Simulation summary

crystal & space group & experimental value & theory & average volume per atom [Å³/atom] \\
\hline
CdZn2S2Se & R3m & - & PET-MAD-S 1.6 (machine-learned potential) & 22.4 \\
CuNiTi$_4$ & P4/mmm & - & DFT-PBEsol & 14.5 \\
Ge$_3$SiSn$_2$ & I$\bar{4}$m2 & - & DFT-r2SCAN & 26.1 \\
RhPtAl2 & P4/mmm & - & SCAN & 13.4 \\
Rb3ClBr2 & P-3m1 & - & PET-OMat-S (machine-learned potential) & 41.3 \\
CoNi$_4$ & I4/m & - & DFT-PBEsol & 10.4 \\
Li$_4$PbS$_4$Se$_2$Sn & Cm & - & LAK & 24.3 \\
Al3In2GaP4As2 & Cm & - & DFT-HSE06 & 22.9 \\
GaS & C2/m & GaS (P63/mmc): volume 21.57 Å³/atom (diffraction) & PET-OMat-S+D3(BJ) (machine-learned potential) & 21.6 \\
CoCu$_2$Ni$_3$Pt$_2$Ru$_8$ & I4mm & - & SevenNet-l3i5 (machine-learned potential) & 13.2 \\
Ge$_4$SSe$_2$SnTe$_2$ & Pm & - & DFT-PBEsol & 24.3 \\
LiRhS$_2$ & P$\bar{3}$m1 & - & AM05 & 15.6 \\
W6Co3NiAl6 & P-6 & - & DFT-r2SCAN & 14.3 \\
MnNiSn$_4$ & I422 & - & DFT-PBEsol & 18.6 \\
CaPd$_6$Ta & P4/mmm & - & N12 & 15.9 \\
Hf3Ti9Ga4N2 & Fmmm & - & DFT-PBEsol & 15.3 \\